Calculated properties

compound  space group  system  lab value  functional  remark  result
Pt<sub>2</sub>Se<sub>6</sub>Zr  #164  -  -  LDA  -  mean density of states in a window of roughly ±0.2 eV centred on E<sub>F</sub> 0.158 states/eV per atom
cesium silver bismuth bromide  #123  P4/mmm configuration, 67% heteroatomic pairs  -  GGA-PBE  -  energy per atom referenced to the Fm-3m atomic arrangement 31.90 meV/atom
Ge<sub>5</sub>SiSn<sub>4</sub>  #44  biaxially strained by +1.5% in the (001) plane  -  LDA  -  volume per atom 26 Å^3/atom
K2SeBr6  Fm-3m  +2% uniaxial strain along [110], other dimensions held  -  LDA  -  mean NN distance 2.777 angstrom; shortest Se nearest-neighbour distance 2.549 angstrom; maximum distance from Se to its first-shell neighbors 2.552 angstrom
Ag<sub>2</sub>LaLi  #123  -  -  PET-OMAD-S (machine-learned potential)  -  shear modulus (VRH average) 15.13 GPa; Hill-averaged Young's modulus 40.62 GPa; elastic stiffness constant C<sub>11</sub> 78.36 GPa; elastic stiffness constant C<sub>12</sub> 17.73 GPa; elastic stiffness constant C<sub>13</sub> 33.74 GPa; elastic stiffness constant C<sub>33</sub> 60.14 GPa
C<sub>2</sub>W  #180  -  -  AM05  doubtful  D(E<sub>F</sub>) 0.313 states/eV per atom
InGaAlAs3  Imm2  -  -  GW (G₀W₀@PBE)  -  calculated lowest direct band-gap energy E<sub>dir</sub> 1.260 eV
Ge<sub>2</sub>Ni<sub>3</sub>Zn<sub>3</sub>  #6  -  -  GGA-PBEsol  -  volume per atom 12 Å^3/atom
hafnium oxide  #137  biaxially strained by -2.4% in the (100) plane  unstrained HfO2 (P21/c): highest zone-centre phonon 773 cm⁻¹ (Raman scattering)  GGA-PBEsol  without LO-TO splitting  highest-frequency Γ mode without LO–TO splitting 702 cm^-1
cuprite cuprous oxide  -  -  a = 4.27 Å, density 6 g/cm³ (cubic)  GGA-PBEsol  -  unit-cell edge length a 4.232 angstrom; ρ 6.269 g/cc; mean NN distance 1.833 angstrom; shortest O nearest-neighbour distance 1.833 angstrom; maximum distance from O to its first-shell neighbors 1.833 angstrom
Cr<sub>2</sub>O<sub>2</sub>Se<sub>2</sub>Zn  #8  NM calculation  -  GGA-PBE  doubtful: it includes the strain energy of another functional's geometry  E − E(FM start) 808.8 meV per Cr atom
ZnSeO3  Pbca  -  a = 6.225, b = 11.976, c = 7.188 Å (diffraction, on the paper's own axes); ZnSeO3 (β): density 4.71 g/cm³  GGA-PBEsol  -  unit-cell edge length a 6.195 angstrom; b-axis lattice constant 11.97 angstrom; unit-cell parameter c 7.251 angstrom; ρ 4.751 g/cc; mean NN distance 1.778 angstrom; shortest Se nearest-neighbour distance 1.713 angstrom
GeSi3C3Sn  P3m1  -  -  GFN1-xTB (tight binding)  -  mean density of states in a window of roughly ±0.2 eV centred on E<sub>F</sub> 0.064 states/eV per atom; shear modulus (VRH average) 59.05 GPa; Hill-averaged Young's modulus 155.1 GPa; elastic stiffness constant C<sub>11</sub> 236.9 GPa; elastic stiffness constant C<sub>12</sub> 72.35 GPa; elastic stiffness constant C<sub>13</sub> 84.26 GPa
C<sub>2</sub>SiTa  #156  -  -  PET-OMAD-S (machine-learned potential)  -  elastic stiffness constant C<sub>44</sub> 46.48 GPa
Ge<sub>4</sub>Ni<sub>2</sub>PdPt  #6  (001) in-plane biaxial strain of +2.25%, no out-of-plane cell relaxation  -  MACE-MPA-0 (machine-learned potential)  -  strain energy 13.07 meV/atom; average in-plane stress (tensile positive) 5.740 GPa
Al<sub>4</sub>NbNi<sub>2</sub>Ta  #8  biaxially strained by +2.25% in the (001) plane  -  GGA-PBEsol  -  maximum distance from Ni to its first-shell neighbors 2.939 angstrom; strain along the (001) plane normal -2.997 %